Computed values

Task: estimate the DFT (PBEsol) result for Al3As2Sb [I-4m2, tetragonal].
Answer: density 3.911 g/cm³, mean distance to the nearest neighbour 2.509 Å, lattice constant a 4.138 Å, lattice constant c 17.49 Å and mean distance from the Sb site to its 4 nearest neighbours 2.624 Å

Q: What does DFT (PBEsol) give for Hg2SSe [P3m1, trigonal]?
A: The density is 7.803 g/cm³, the mean distance to the nearest neighbour is 2.579 Å, the lattice constant a is 4.252 Å, the lattice constant c is 6.962 Å and the mean distance from the Hg site to its 4 nearest neighbours is 2.607 Å.

Q: What does DFT (r2SCAN) give for stannite CdCu2GeTe4?
A: The density is 5.955 g/cm³, the mean distance to the nearest neighbour is 2.614 Å, the lattice constant a is 6.182 Å, the lattice constant c is 12.00 Å and the mean distance from the Ge site to its 4 nearest neighbours is 2.640 Å.
Measurements on it find a density of 6.12 g/cm³ (stannite, 300 K, X-ray) and a = 6.121, c = 11.913 Å (stannite, 300 K).

Task: estimate the DFT (PBEsol) result for chalcopyrite CdSnAs2 [I-42d].
Answer: density 5.639 g/cm³, mean distance to the nearest neighbour 2.629 Å, lattice constant a 6.111 Å, lattice constant c 12.02 Å and mean distance from the Sn site to its 4 nearest neighbours 2.626 Å
Experiment gives it a density of 5.72 g/cm³ (chalcopyrite) and a = 6.092 Å (chalcopyrite, X-ray diffraction).

Q: What does DFT (r2SCAN) give for ClI7Li8 [Fm-3m, cubic]?
A: The density is 3.943 g/cm³, the mean distance to the nearest neighbour is 2.909 Å, the lattice constant a is 11.82 Å, the mean distance from Cl to its 6 nearest neighbours is 2.835 Å and the mean distance from I to its 6 nearest neighbours is 2.972 Å.

Task: estimate the DFT (PBEsol) result for CdPbS2 (cadmium lead sulfide) [P-4m2, tetragonal].
Answer: density 5.403 g/cm³, mean distance to the nearest neighbour 2.616 Å, lattice constant a 4.315 Å, lattice constant c 6.334 Å and mean distance from the Pb site to its 4 nearest neighbours 2.816 Å

Q: What does DFT (PBEsol) give for bcc elemental lithium?
A: The density is 0.571 g/cm³, the mean distance to the nearest neighbour is 2.970 Å, the lattice constant a is 3.429 Å and the mean distance from the Li site to its 8 nearest neighbours is 2.970 Å.
In the lab, it shows a density of 0.534 g/cm³ (bc cubic, 293 K) and a = 3.509 Å (bcc, 293 K).

Task: estimate the DFT (PBEsol) result for epsilon-tantalum(III) nitride [P-62m, hexagonal].
Answer: density 14.44 g/cm³, mean distance to the nearest neighbour 2.076 Å, lattice constant a 5.178 Å, lattice constant c 2.897 Å and shortest distance from Ta to another atom 2.037 Å
As measured, it has a density of 14.1 g/cm³ (hexagonal, directly measured, not X-ray density) and a = 5.191, c = 2.906 Å (ε, hexagonal).

Task: estimate the DFT (PBEsol) result for B2 AuY.
Answer: density 10.63 g/cm³, mean distance to the nearest neighbour 3.072 Å and mean distance from Au to its 8 nearest neighbours 3.072 Å

Task: estimate the DFT (PBEsol) result for BLiO4Pb [I-4, tetragonal].
Answer: density 5.856 g/cm³, mean distance to the nearest neighbour 1.633 Å, lattice constant a 4.832 Å, lattice constant c 7.020 Å and mean distance from the Pb site to its 4 nearest neighbours 2.096 Å

Q: What does DFT (r2SCAN) give for ScC2 (scandium carbide) [P6/mmm, hexagonal]?
A: The density is 4.532 g/cm³, the mean distance to the nearest neighbour is 1.894 Å, the lattice constant a is 2.768 Å, the lattice constant c is 3.810 Å and the mean distance from the C site to its 3 nearest neighbours is 1.598 Å.

Q: What does DFT (PBEsol) give for carborundum (SiC) [P-6m2, hexagonal]?
A: The density is 3.722 g/cm³, the mean distance to the nearest neighbour is 2.080 Å, the lattice constant a is 2.844 Å, the lattice constant c is 2.554 Å and the shortest distance from Si to another atom is 2.080 Å.
Experimentally, SiC (6H, P63mc) has a density of 3.21 g/cm³.

Task: estimate the DFT (PBEsol) result for C49 hafnium disilicide.
Answer: density 8.172 g/cm³, mean distance to the nearest neighbour 2.554 Å, lattice constant a 3.653 Å, lattice constant b 14.36 Å, lattice constant c 3.637 Å and mean distance from the Hf site to its 10 nearest neighbours 2.764 Å
As measured, it has a density of 8.03 g/cm³ (theoretical density) and a = 3.672, b = 14.57, c = 3.641 Å (diffraction, on the paper's own axes).

Q: What does DFT (PBEsol) give for SSc4Se3 [Pm-3m, cubic]?
A: The density is 4.908 g/cm³, the mean distance to the nearest neighbour is 2.667 Å, the lattice constant a is 5.335 Å, the mean distance from S to its 6 nearest neighbours is 2.667 Å and the mean distance from Se to its 6 nearest neighbours is 2.667 Å.

Q: What does DFT (PBEsol) give for AlB2-type zirconium boride?
A: The density is 6.199 g/cm³, the mean distance to the nearest neighbour is 2.057 Å, the lattice constant a is 3.155 Å, the lattice constant c is 3.506 Å and the mean distance from the Zr site to its 12 nearest neighbours is 2.528 Å.
In experiments on it, the density is 6.11 g/cm³ (theoretical (fully dense)) and a = 3.168, c = 3.528 Å (AlB2 type).

Q: What does DFT (PBEsol) give for L21 GaNi2Ti?
A: The density is 7.963 g/cm³, the mean distance to the nearest neighbour is 2.515 Å, the lattice constant a is 5.809 Å and the mean distance from the Ti site to its 8 nearest neighbours is 2.515 Å.
Experimentally, GaNi2Ti (Fm-3m) has a = 5.88 Å (diffraction).

Q: What does DFT (PBEsol) give for hafnium(IV) oxide (HfO2) [P3221, trigonal] (remark: doubtful)?
A: The density is 4.802 g/cm³ and the lattice constant c is 6.722 Å.
When HfO2 (tetragonal, P42/nmc) is measured, the density is 10.01 g/cm³ (theoretical density).

Q: What does DFT (PBEsol) give for beta-cristobalite-type germanium(IV) oxide [I-42d, tetragonal]?
A: The density is 3.594 g/cm³, the mean distance to the nearest neighbour is 1.754 Å, the lattice constant a is 5.078 Å, the lattice constant c is 7.498 Å and the mean distance from the Ge site to its 4 nearest neighbours is 1.754 Å.
Measurements on GeO2 (amorphous, glass) find a density of 3.65 g/cm³.

Task: estimate the DFT (r2SCAN) result for MoAg2 intermetallic [Immm, orthorhombic].
Answer: density 10.37 g/cm³, mean distance to the nearest neighbour 2.673 Å, lattice constant a 2.673 Å, lattice constant b 4.353 Å, lattice constant c 8.582 Å and mean distance from the Ag site to its 12 nearest neighbours 2.875 Å

Q: What does DFT (r2SCAN) give for LaN2 [Fm-3m]?
A: The density is 5.575 g/cm³, the mean distance to the nearest neighbour is 2.527 Å, the lattice constant a is 5.837 Å and the mean distance from the N site to its 4 nearest neighbours is 2.527 Å.

Task: estimate the DFT (PBEsol) result for HfVN2 [R3m].
Answer: density 8.543 g/cm³, mean distance to the nearest neighbour 1.981 Å, lattice constant a 3.304 Å, lattice constant c 15.88 Å and mean distance from the V site to its 4 nearest neighbours 1.951 Å

Task: estimate the DFT (PBEsol) result for sphalerite zinc monoselenide.
Answer: density 5.370 g/cm³, mean distance to the nearest neighbour 2.438 Å, lattice constant a 5.631 Å and mean distance from the Se site to its 4 nearest neighbours 2.438 Å
As measured, it has a density of 5.266 g/cm³ (cubic, 300 K) and a = 5.667 Å (zinc blende, 300 K).

Task: estimate the DFT (PBEsol) result for zinc-blende BP [F-43m].
Answer: density 3.003 g/cm³, mean distance to the nearest neighbour 1.958 Å, lattice constant a 4.521 Å and mean distance from the P site to its 4 nearest neighbours 1.958 Å
Experiment gives BP (F-43m) a density of 2.9693 g/cm³ (zincblende) and a = 4.538 Å (zinc blende, single crystal, 100 K, single-crystal XRD).

Q: What does DFT (PBEsol) give for AlGaP2 (aluminum gallium phosphide) [P-4m2, tetragonal]?
A: The density is 3.251 g/cm³, the mean distance to the nearest neighbour is 2.361 Å, the lattice constant a is 3.857 Å, the lattice constant c is 5.447 Å and the mean distance from the Al site to its 4 nearest neighbours is 2.361 Å.

Q: What does DFT (PBEsol) give for AgBaAs (silver barium arsenide) [P-6m2, hexagonal]?
A: The density is 6.604 g/cm³, the mean distance to the nearest neighbour is 2.895 Å, the lattice constant a is 4.524 Å, the lattice constant c is 4.540 Å and the mean distance from the Ag site to its 3 nearest neighbours is 2.612 Å.

Q: What does DFT (r2SCAN) give for HgAl2C2 [P-3m1]?
A: The density is 7.014 g/cm³, the mean distance to the nearest neighbour is 2.164 Å, the lattice constant a is 3.430 Å, the lattice constant c is 6.473 Å and the mean distance from the Hg site to its 12 nearest neighbours is 2.918 Å.

Q: What does DFT (PBEsol) give for ScAlN2 (scandium aluminum nitride) [R-3m, rhombohedral]?
A: The density is 4.252 g/cm³, the mean distance to the nearest neighbour is 2.111 Å, the lattice constant a is 3.033 Å, the lattice constant c is 14.70 Å and the mean distance from the Sc site to its 6 nearest neighbours is 2.193 Å.

Q: What does DFT (PBEsol) give for YHg intermetallic [Pm-3m, cubic]?
A: The density is 9.750 g/cm³, the mean distance to the nearest neighbour is 3.176 Å, the lattice constant a is 3.667 Å and the mean distance from the Hg site to its 8 nearest neighbours is 3.176 Å.
Measurements on it find a = 3.677 Å (CsCl type).

Task: estimate the DFT (PBEsol) result for TaWSi4 (tantalum tungsten silicide) [P4/mmm, tetragonal].
Answer: density 9.536 g/cm³, mean distance to the nearest neighbour 2.630 Å, lattice constant a 3.225 Å, lattice constant c 7.988 Å and mean distance from the Ta site to its 10 nearest neighbours 2.662 Å

Task: estimate the DFT (PBEsol) result for InAl2P3 (indium aluminum phosphide) [Imm2, orthorhombic].
Answer: density 3.302 g/cm³, mean distance to the nearest neighbour 2.390 Å, lattice constant a 3.958 Å, lattice constant b 11.87 Å, lattice constant c 5.601 Å and mean distance from the In site to its 4 nearest neighbours 2.533 Å

Task: estimate the DFT (PBEsol) result for hcp lanthanum metal.
Answer: density 6.680 g/cm³, mean distance to the nearest neighbour 3.652 Å, lattice constant a 3.652 Å, lattice constant c 5.978 Å and mean distance from the La site to its 12 nearest neighbours 3.655 Å
In experiments on La (α, hexagonal, P63/mmc), the density is 6.19 g/cm³ (293 K).

Task: estimate the DFT (PBEsol) result for Y3GaN4 (yttrium gallium nitride) [P-4m2, tetragonal].
Answer: density 5.080 g/cm³, mean distance to the nearest neighbour 2.162 Å, lattice constant a 3.601 Å, lattice constant c 9.895 Å and mean distance from the Y site to its 4 nearest neighbours 2.241 Å